Simulation summary

Formula	Symmetry	System	Method	Result	experiment
rock-salt TiC	Fm-3m	-	DFT (LDA)	density of states within about 0.2 eV of the Fermi energy 0.150 states/eV per atom; GH 195.8 GPa; E_VRH 476.5 GPa; elastic stiffness coefficient c11 587.4 GPa; elastic stiffness coefficient c12 127.1 GPa; elastic stiffness coefficient c44 175.7 GPa	shear modulus 182 GPa (isotropic average of measured elastic constants), Young's modulus 460 GPa (cubic, ceramic, approximate), C11 515 GPa, C12 113 GPa (NaCl structure), C44 175 GPa (cubic, single crystal, 298 K)
La3AlC	Pm-3m	+3% biaxial strain in the (001) plane, other dimensions held	PBE+D3(BJ)	density of states within about 0.2 eV of the Fermi energy 0.730 states/eV per atom; energy relative to the unstrained structure 21.09 meV atom⁻¹; mean biaxial stress (tension positive) 3.851 GPa	-
Sn2Si3C4Ge	R3m	at 3 GPa	rev-vdW-DF2	density of states within about 0.2 eV of the Fermi energy 0.192 states/eV per atom	-
orthorhombic Ag3In3Sb2	Pmm2	at 4 gigapascals	DFT-PBE	density of states within about 0.2 eV of the Fermi energy 0.413 states/eV per atom	-
trigonal Ge3Sn	P3m1	-	SCAN	density of states within about 0.2 eV of the Fermi energy 0.171 states/eV per atom	-
tetragonal Ti2IrCu	P4/mmm	-	DFT-PBE	density of states within about 0.2 eV of the Fermi energy 0.919 states/eV per atom; average band velocity magnitude at EF 2.078 10⁵ m/s	-
tetragonal BiCoS3	P4mm	-1% [001] uniaxial strain	DFT (r2SCAN)	density of states within about 0.2 eV of the Fermi energy 0.776 states/eV per atom	-
orthorhombic Ga4As3Bi	Pmm2	+1.5% biaxial strain in (001), no Poisson relaxation	DFT (r2SCAN)	density of states within about 0.2 eV of the Fermi energy 0.007 states/eV per atom; energy relative to the unstrained structure 4.663 meV atom⁻¹; mean biaxial stress (tension positive) 2.014 GPa	-
Ru2Ni	P-3m1	-	DFT (r2SCAN)	density of states within about 0.2 eV of the Fermi energy 1.367 states/eV per atom; average band velocity magnitude at EF 3.774 10⁵ m/s	-
GeSi4C4Sn	Imm2	-1% biaxial strain in the (001) plane	DFT (r2SCAN)	density of states within about 0.2 eV of the Fermi energy 0.091 states/eV per atom	-
orthorhombic Ti2HfCN2	Immm	at 8 gigapascals	vdW-DF-C09	density of states within about 0.2 eV of the Fermi energy 0.320 states/eV per atom	-
rhombohedral PdAl	R-3m	cell parameters taken from AuAl	DFT-PBEsol	density of states within about 0.2 eV of the Fermi energy 0.369 states/eV per atom; average band velocity magnitude at EF 8.183 10⁵ m/s; GH 28.49 GPa; E_VRH 75.94 GPa; elastic stiffness coefficient c11 90.39 GPa; elastic stiffness coefficient c12 49.38 GPa	-